First-principles data

Compound, Symmetry, Case, Functional, Remark, Result, expt.
ScZrSe, -, "(101)-oriented film, about 10 Å thick (on the ordered crystal's own axes), with Y for the outermost Sc", MS-B86bl, -, density of states within about 0.2 eV of the Fermi energy 0.853 states/eV per atom, -
ordered Cd0.5Hg0.5O(11-20) surface, R-3m, 3.5 Å film, PBEsol, -, valence band maximum below the vacuum level 5.85 eV, -
Pd5Zn, P-62m, -, HSE06, doubtful: it includes the strain energy of another functional's geometry, E_form -0.30 eV per atom, -
Zr3AlC2 MAX phase, P63/mmc, "Ta substituting for Zr (3-fold site), 1 in 24", optB88-vdW, doubtful: it includes the strain energy of another functional's geometry, energy of substitution 0.23 eV, -
CsPbIBr2, Pmn21, -, PBEsol, doubtful, harmonic average of the effective mass of holes over crystal directions 1.482 mₑ, -
HfTiNbSi6, Imm2, -, PET-OMat-S (machine-learned potential), -, lowest Γ-point phonon frequency excluding acoustic modes (imaginary reported as negative) 101.0 1/cm, -
Ru3GaAl2, Cmmm, "neutral V(Ru) (next to 6 Al and 2 Ga), 24-atom cell", HSE06, -, density of states within about 0.4 eV of the Fermi energy 0.512 states/eV per atom, -
MnCu3Al6(11-20) surface, P3m1, 8.2 Å film, r2SCAN, -, net spin moment 0.32 μ_B/atom, -
ZrNb5N6, P-6m2, "O(N) (site 1 of 3), 1 in 24", GAM, doubtful: it includes the strain energy of another functional's geometry, energy of substitution -1.39 eV, -
ordered In0.2Al0.8P0.6Sb0.4, R3m, -, SOGGA, doubtful, effective mass of electrons 0.36 mₑ, -
ordered Hg0.5Zn0.5C2N2Se2, I-4, "Si(C), 1 in 8", r2SCAN, -, energy of substitution 0.86 eV, -
Ga7Te10, R32, "Li(Ga) (site 2 of 3), 1 in 14", rev-vdW-DF2, -, calculated largest spacing between adjacent energy levels near the Fermi level 0.856 eV; calculated HOMO-LUMO energy gap ΔE_HL 0.856 eV, -
CsRbAuP, Amm2, "Ge(P) (6-fold site), 1 in 8", r²SCAN+D3(BJ), -, energy of substitution 1.37 eV, -
In4AlP3Sb2, I-4m2, "(100) surface, 4.3 Å film", PBEsol, -, electron affinity 3.88 eV, -
PuRu2Si2(100) surface, I4/mmm, 4.1 Å film, LDA, -, net spin moment 0.97 μ_B/atom, -
AgNi5Se8, I-4m2, -, PBEsol, -, density of states within about 0.4 eV of the Fermi energy 0.633 states/eV per atom, -
HfSn4SSe9, Cm, "two-dimensional (2D) nanosheet, 1 layer", rVV10, -, cleaving energy 0.38 J m-2, -
LiC2HO2(010) surface, P-1, 9.4 Å film, HISS, -, calculated band gap 5.23 eV, -
AuCu4Ag2In2, C2/m, -, r²SCAN+SOC, -, atomic volume 15.6 A^3/atom, -
wadsleyite (Mg2SiO4), Imma, "Ti substituting for Mg (site 1 of 3), 1 in 8", LDA+U, -, cell spin magnetic moment 2 Bohr magnetons; maximum local spin moment 1.654 Bohr magnetons, -
YLuSb2O8, C2, -, HSE06, -, Voigt–Reuss–Hill shear modulus 82.43 GPa; E_Hill 210.8 GPa; Voigt-Reuss-Hill Poisson ratio ν_VRH 0.278; longitudinal sound speed in the polycrystalline material 6.095 km s⁻¹; aggregate shear-wave velocity V_S 3.377 km s⁻¹; elastic Debye temperature θ_D 487.0 K, -
Au3Cu5, Cmmm, "neutral Cu vacancy (site 1 of 3), 32-atom cell, Cu-rich", r²SCAN+SOC, doubtful: it includes the strain energy of another functional's geometry, energy of formation 0.89 eV, -
BaTiO3(010) surface, C2/c, 10.8 Å film, HSE06, -, calculated band gap 5.11 eV, BaTiO3 (P4mm): band gap = 3.3 eV (n-type)
Ga2Te5, C2/m, "two-dimensional (2D) nanosheet, 2 layers", r²SCAN+D4, -, cleaving energy 0.27 J m-2, -
UCdO4, R-3m, "Ag substituting for Cd, 1 in 4", HSE06, -, calculated HOMO-LUMO energy gap ΔE_HL 1.833 eV; cell spin magnetic moment 1 Bohr magnetons; maximum local spin moment 0.464 Bohr magnetons, -
FeNbGe2, P4/nmm, "Ti substituting for Nb, 1 in 8", r2SCAN, -, energy of substitution -0.40 eV, -
MoRh4, I4/mmm, -, HSE06, -, atomic volume 13.8 A^3/atom, -
FrInO2, I-42d, "neutral V(In), 32-atom cell", r²SCAN+D3(BJ), -, cell spin magnetic moment 3 Bohr magnetons; maximum local spin moment 0.660 Bohr magnetons, -
Rb2CaZn2SeS3, Cm, -, r²SCAN+D4, -, highest zone-center phonon frequency of the computed cell 327.6 1/cm; mixing energy relative to Rb2CaZn2Se4 and Rb2CaZn2S4 in the C2/m structure -0.975 meV per atom, -
L12 TaCo3, Pm-3m, "As substituting for Co, 1 in 24", PET-OMat-S (machine-learned potential), -, energy of substitution 0.13 eV, -
TiIrGe, P-6m2, -, PBEsol, -, elastic Debye temperature θ_D 364.8 K, "TiIrGe (Pnma): Debye temperature = 399 K (polycrystal, calorimetric, T^3 term of low-temperature specific heat)"
TlHF2, -, "(100)-oriented film, about 9 Å thick (on the ordered crystal's own axes), with Cl for the outermost F", r2SCAN, -, calculated band gap 2.98 eV, -